Computed values

We ran PET-OMat-S (machine-learned potential) on Cu$_{3}$VSe$_{3}$S [R3m] and found that its bulk modulus is 37 GPa. When a freestanding sheet of BiSb$_{3}$Te$_{6}$ [Pm] (1-layer) is calculated with PBE+D3(BJ), the energy of formation is -0.05 eV per atom. We ran DFT (LDA) on Bi$_{2}$SeSI$_{2}$ [Pmc2$_{1}$] and found that its mean electron mass is 0.28 electron masses. We ran DFT (PBEsol) on Pd [Fm$\bar{3}$m] and found that its shear modulus (Hill average) is 52.09 GPa, its Young's modulus (Hill average) is 144.2 GPa, its elastic constant C11 is 244.7 GPa, its elastic constant C12 is 187.5 GPa, its elastic constant C44 is 77.73 GPa and its Drude plasma energy (mean over directions) is 7.426 eV. In the lab, it shows a shear modulus of 43 GPa (polycrystal), a Young's modulus of 124 GPa (298 K), a C11 of 227.1 GPa (single crystal, 300 K), a C12 of 176 GPa (single crystal, 300 K), a C44 of 71.6 GPa (single crystal, 298 K) and a plasma energy of 5.5 eV. We ran DFT (LDA) on the (010) surface of YSc2In2N5 [Imm2] (6.9 Å film) and found that its surface energy is 1.15 J/m². When the (110) surface plane of aluminum antimonide (AlSb) [F$\bar{4}$3m] (t$_{film}$ = 8.8 Å) is calculated with DFT (PBEsol), the electron affinity is 4.15 eV. Measurements on it find an electron affinity of 3.65 eV (single crystal, (110) face, photoelectric threshold minus gap). When the (010) surface of BAlN2 [Pmn21] (10.1 Å film) is calculated with RPBE, the ionization potential is 4.59 eV. When WMoS$_{2}$Se$_{2}$ [Pm] is calculated with GLLB-SC (remark: doubtful), the mean electron mass is 0.63 electron masses. When the (110) surface of InN [F-43m] (10.6 Å film) is calculated with hybrid DFT (HSE06), the computed band gap is 1.11 eV. Experimentally, bulk InN (zincblende, F-43m) has a band gap of 0.61 eV (direct). We ran DFT (PBE) on the (100) surface of In3P2As [I-4m2] (4.3 Å film) and found that its electron affinity is 3.60 eV. When silicon at the antimony position in lanthanum bismuth antimonide (La$_{4}$BiSb) [I4mm] (1/5 substitution) is calculated with DFT (r2SCAN), the substitution energy is 1.56 eV. When Ti2Ag [I4/mmm] (under +2% of biaxial strain in the (001) plane) is calculated with DFT (r2SCAN), the density of states within about 0.4 eV of the Fermi level is 0.618 states/eV per atom. We ran MACE-MPA-0 (machine-learned potential) on Fe$_{2}$Co$_{6}$PdPtNi$_{6}$ [I4mm] and found that its shear modulus (Hill average) is 95.13 GPa, its Young's modulus (Hill average) is 245.5 GPa, its highest zone-centre vibration of the computed cell is 247.2 cm⁻¹ and its energy of mixing from FeCo3PtNi3 and FeCo3PdNi3 in the P4mm structure is -1.340 meV/atom. We ran DFT (LDA) on CdAs2 [I4122] and found that its computed gap between filled and empty levels is 0.113 eV. When Pd$_{6}$NiPtGe$_{4}$Si$_{4}$ [Cm] is calculated with DFT (PBEsol), the density of states within about 0.4 eV of the Fermi level is 0.274 states/eV per atom and the energy of mixing from Pd3NiGe2Si2 and Pd3PtGe2Si2 in the Pm structure is 0.174 meV/atom. We ran DFT (PBEsol) on ZrPtGe [F-43m] and found that its lattice constant a is 6.128 Å, its density is 10.36 g/cm³, its mean distance to the nearest neighbour is 2.654 Å and its mean distance from Zr to its 4 nearest neighbours is 2.654 Å. When lutetium scandium titanium oxide (LuScTi$_{2}$O$_{7}$) [C2] is calculated with SevenNet-l3i5 (machine-learned potential), the bulk modulus is 131 GPa. We ran MACE-MPA-0 (machine-learned potential) on the (001) surface plane of hafnium zirconium oxide (HfZr$_{3}$O$_{8}$) [Immm] (t$_{film}$ = 3.5 Å) and found that its surface energy is 1.59 J/m². We ran DFT (r2SCAN) on the (010) surface plane of Sn$_{2}$Ge$_{3}$SeTe$_{4}$ [Cm] (t$_{film}$ = 6.3 Å) (remark: doubtful: the k-mesh, or the interpolation on it, may be too coarse) and found that its ionization potential is 4.71 eV. When the (010) surface plane of orthorhombic PtSi (t$_{film}$ = 5.5 Å) is calculated with DFT (PBE), the work function is 4.80 eV. Measurements on PtSi (Pnma) find a work function of 4.97 eV. When the (101) surface plane of L10 TiGa (t$_{film}$ = 9.1 Å) is calculated with DFT (PBEsol), the work function is 4.40 eV. When TiZrPTe$_{2}$ [C2/m] is calculated with optB88-vdW, the density of states within about 0.2 eV of the Fermi level is 0.451 states/eV per atom. When the (010) surface of SnSiGe [Cm] (4.2 Å film, hydrogen-capped) is calculated with DFT (PBE), the computed band gap is 1.84 eV. When ruthenium zinc silicide (Ru$_{2}$ZnSi) [P4/mmm] is calculated with WC, the density of states within about 0.2 eV of the Fermi level is 0.882 states/eV per atom and the mean Fermi velocity is 3.890 10⁵ m/s. We ran DFT (LDA) on indium gallium aluminum arsenide (In$_{2}$GaAl$_{2}$As$_{5}$) [Cm] (remark: doubtful: it includes the strain energy of another functional's geometry) and found that its energy of formation is -0.35 eV per atom. We ran PBE+D2 on yttrium scandium aluminum nitride (YScAl$_{2}$N$_{4}$) [Pmmm] and found that its volume is 11.1 Å³ per atom. We ran DFT (PBEsol) on LiCu3Al4O8 [C2] and found that its lattice constant a is 7.449 Å, its lattice constant b is 7.562 Å and its lattice constant c is 6.394 Å. When a sheet of Ta3NbS8 [P-3m1] (3 layers) is calculated with r2SCAN+D3(BJ) (remark: doubtful), the density of states within about 0.2 eV of the Fermi level is 0.484 states/eV per atom. When TiZnGa$_{2}$ intermetallic [P4/mmm] is calculated with DFT (PBE), the lattice constant a is 3.969 Å and the lattice constant c is 3.879 Å. When the (110) surface of KF [Fm-3m] (3.8 Å film) is calculated with DFT (LDA) (remark: doubtful: it includes the strain energy of another functional's geometry), the surface energy is 0.48 J/m². We ran MACE-MPA-0 (machine-learned potential) on indium aluminum phosphide (InAlP$_{2}$) [P3m1] and found that its highest zone-centre vibration of the computed cell is 399.2 cm⁻¹. We ran DFT (LDA) on Hg$_{2}$SeTe [P3m1] and found that its lattice constant a is 4.418 Å, its lattice constant c is 7.236 Å, its density is 8.251 g/cm³, its mean distance to the nearest neighbour is 2.670 Å and its shortest distance between two atoms is 2.630 Å.